DFT results

- Hf$_{4}$Ni$_{4}$BiSb$_{3}$ [Fmm2]: r2SCAN+D3(BJ) computed band gap 0.0 eV
- Bi$_{4}$Te$_{3}$ [R$\bar{3}$m]: r2SCAN+rVV10 computed band gap 0.0 eV
- Hf$_{2}$W$_{2}$N$_{3}$ [Imm2], -3% equibiaxial strain in (010), other strain components zero: mBEEF computed band gap 0.0 eV
- Li$_{2}$HgSnS$_{2}$Te$_{2}$ [C2]: HSE06 computed band gap 1.9 eV
- CaCu$_{2}$O$_{3}$ [Pmmn], -0.5% isotropic strain within the (001) plane: optB86b-vdW computed band gap 0.0 eV
- CdTiSeO$_{6}$ [P$\bar{3}$1c]: HSE06 computed band gap 3.4 eV
- Ba$_{2}$SnTe$_{3}$ [C2/c]: B1WC computed band gap 2.5 eV
- CO$_{2}$ [Pnma]: r2SCAN-L computed band gap 6.9 eV
- Ca2Ir3Pb [R-3m]: HSEsol computed band gap 0.0 eV
- Ti$_{4}$ZnSiC$_{2}$ [P$\bar{6}$m2]: r²SCAN computed band gap 0.0 eV
- Pd$_{2}$Si [P6$_{3}$/mmc]: AM05 computed band gap 0.0 eV; vs experimental value: Pd2Si (P-62m): band gap 0 eV (a metal, no gap)
- C$_{9}$H$_{3}$Cl$_{2}$NO$_{2}$S [C2/c]: TASK computed band gap 3.2 eV
- ZnGaF$_{5}$ [Immm], -1.5% uniaxial strain parallel to [100]: PBEsol computed band gap 3.7 eV
- SbCuTe$_{2}$ [P2$_{1}$/m], fixed NbCuTe$_{2}$ cell: HSE06 computed band gap 0.0 eV
- Heusler NbRu$_{2}$Al: LDA computed band gap 0.0 eV
- CaGaNO [Pca2$_{1}$]: HSE12 computed band gap 3.5 eV
- Cu6Hf2ZrAs6 [P-31m]: HSE06 computed band gap 0.0 eV
- TaCo$_{4}$Al$_{5}$ [P4/mmm], +0.5% isotropic strain within the (001) plane: HSE06 computed band gap 0.0 eV
- Sr$_{6}$In$_{2}$O [Fm$\bar{3}$m], -1% uniaxial strain parallel to [111]: r²SCAN computed band gap 0.0 eV
- MnFe$_{15}$ [Pm$\bar{3}$m]: AM05 computed band gap 0.0 eV
- Zr4PbSiN2 [P2/m], on the lattice of Ti4PbSiN2: HSE06 computed band gap 0.0 eV
- Sc8In2AlGa [Imm2], +4.5% biaxial strain in the (100) plane: HSE06 computed band gap 0.0 eV
- SiC [P$\bar{4}$m2]: LDA+SOC computed band gap 0.0 eV; vs experimental value: SiC (hexagonal, P63mc): band gap 3.26 eV
- BiSbS4 [P-1]: evGW@r2SCAN (remark: doubtful: the step to a band edge, which was taken from another method's bands, may not hold here) computed band gap 1.2 eV
- LiMgAsO$_{4}$ [I$\bar{4}$]: r²SCAN computed band gap 4.7 eV
- W$_{2}$AuAl [I4/mmm]: HSE06 computed band gap 0.0 eV
- V$_{3}$Mo$_{3}$Sn$_{2}$ [R$\bar{3}$]: PBEsol computed band gap 0.0 eV
- Ge$_{2}$Bi$_{2}$S$_{5}$, 2D form: evGW0@PBEsol computed band gap 1.0 eV
- 3R-CaSi$_{2}$: HSE06 computed band gap 0.0 eV; vs experimental value: band gap 0 eV (3-layer polytype, metallic, no gap)
- Ga6NP3As2 [Pm]: LDA computed band gap 0.0 eV
- InSbTe2 [P4/mmm]: LDA (VWN) computed band gap 0.0 eV
- WS$_{2}$ [P$\bar{6}$m2], P = 1 GPa: DSH computed band gap 1.7 eV; vs experimental value: WS2 (P-6m2): optical gap 2.02 eV (film, 1 layer, photoluminescence band centre)